- KBa2PbTi2Nb2O12 (P-4m2): DFT-r2SCAN volume 12.9 Å³/atom
- Br1 Cl2 Ge1 (P4/mmm, no. 123): r2SCAN+rVV10 net magnetic moment 0.00 μB/atom
- Be5 Cd1 Te6 (P31m, no. 157): DFT-HSE06 formation energy -0.48 eV/atom
- Mg1 Mn1 O6 Ti2 (R3, no. 146): r2SCAN+U, quasi-harmonic to first order mean linear thermal expansion at 300 K by r2SCAN+U 8.1 10⁻⁶/K, mean linear thermal expansion from 300 to 1000 K by r2SCAN+U 9.7 10⁻⁶/K, mean Grüneisen parameter at 300 K by r2SCAN+U 1.40, thermal pressure coefficient at 300 K by r2SCAN+U 4.10 MPa/K
- Ti3C2Se (P-3m1): DFT-PBEsol bulk modulus 196 GPa
- Ba1 O6 Sn1 Te1 (P312, no. 149): Boltzmann equation in the hybrid HSE06 share of the lattice thermal conductivity that is tunnelling between modes at 300 K by the Boltzmann equation in HSE06 1.94 %, ratio of the best direction's lattice thermal conductivity to the worst's at 300 K by the Boltzmann equation in HSE06 2.16, lattice thermal conductivity in its worst direction at 300 K by the Boltzmann equation in HSE06 3.85 W/(m K), mean width of the phonons, as a share of their frequency, at 300 K by the Boltzmann equation in HSE06 0.99 %, mean lattice thermal conductivity in HSE06 at 300 K 6.8 W/(m K)
- As4 Ga2 Si1 Zn1 (I-4, no. 82), donors: 5, acceptors: 5, bias: 0.3: HSE06 with spin-orbit coupling, on the junction's k-mesh calculated band gap of the junction's crystal, with spin-orbit coupling 1.27 eV
- Na1 O6 Sb1 Te1 (P312, no. 149): r2SCAN+rVV10 net magnetic moment 0.00 μB/atom
- Nb2SiTe4 (P21/c): DFT-HSE06 calculated band gap 0.35 eV; vs experiment: band gap = 0.3 eV (monoclinic layered, single crystal, 77 K, ARPES)
- Fe1 Mn3 Pt6 (Cm, no. 8): DFT-r2SCAN (remark: the magnetic order is undecided) net magnetic moment 0.00 μB/atom
- Al2CN (Pm): DFT-r2SCAN (remark: the magnetic order is undecided) largest atomic moment 0.40 μB, magnetisation 0.16 T, size of the spin polarisation at Fermi level 11 %, lead of parallel spins over the best other order 0.0 meV per magnetic atom
- Mg1 Sb2 (I4_122, no. 98): DFT-HSE06 calculated band gap 1.30 eV